How well do first-principles methods describe C7H7NO5U (P-1)?

Volume
- expt.: 10.60 Å³/atom (100 K, diffraction)
- calculated, r2SCAN+rVV10: 10.23 Å³/atom